First-principles data

tetragonal PdNi3 in I4/mmm, #139; PBEsol+SOC; calculated band-gap energy 0.00 eV
tetragonal platinum(II) sulfide in P42/m, #84, biaxially strained by -2% in the (100) plane; CAM-B3LYP; calculated band-gap energy 4.05 eV [observed: PtS (tetragonal, B17, P42/mmc): band gap = 0.64 eV (polycrystal, thermal gap, p-type)]
rhombohedral In4Al3P5As2 in R3m, #160, +3% [11-20] uniaxial strain, lateral dimensions fixed; HSE06 hybrid DFT; calculated band-gap energy 1.52 eV
CaAg2Se2 in P-3m1; HSE06 hybrid DFT; calculated band-gap energy 1.51 eV
orthorhombic C8H10 in Pbca, #61, biaxially strained by -4.5% in the (100) plane; HSEsol; calculated band-gap energy 6.87 eV
tetragonal V4GaPb in P4/mmm, #123; MS0; calculated band-gap energy 0.00 eV
antimony(III) telluride, two-dimensional (2D) nanosheet; HSE06@PBE; calculated band-gap energy 1.08 eV
tetragonal Fe5B2Si in I4/mcm, #140, ε_[100] = +2.4%, uniaxial; GGA-PBEsol; calculated band-gap energy 0.00 eV [observed: unstrained Fe5B2Si (I4/mcm): band gap = 0 eV (metallic, no gap)]
monoclinic ordered Sb2SSe1.5Te0.5 in Pm, #6, constrained to the In4S2Se3Te lattice; rev-vdW-DF2; calculated band-gap energy 0.17 eV
Na3CrO8 in I-42m; r2SCAN meta-GGA; calculated band-gap energy 2.14 eV
orthorhombic Lu2ZnNi2 in Immm, #71, -4.5% [100] uniaxial strain, lateral dimensions fixed; GGA-PBEsol; calculated band-gap energy 0.00 eV
Hf4Ag3AuCu16 in P-43m; GGA-PBEsol; calculated band-gap energy 0.00 eV
tetragonal Mg2AlO4 in I4/mmm, #139; r2SCAN-L; calculated band-gap energy 0.00 eV
orthorhombic CoPd2 in Cmcm, #63, up-down-up-down spin configuration; HSE06 hybrid DFT; calculated band-gap energy 0.00 eV
cubic lead dioxide in Fm-3m, #225; MVS; calculated band-gap energy 0.00 eV [observed: PbO2 (β, P42/mnm): optical gap = 1.7 eV]
monoclinic LaBiO4 in C2/c, #15, ε_[010] = -1%, uniaxial; HSE06 hybrid DFT; calculated band-gap energy 2.61 eV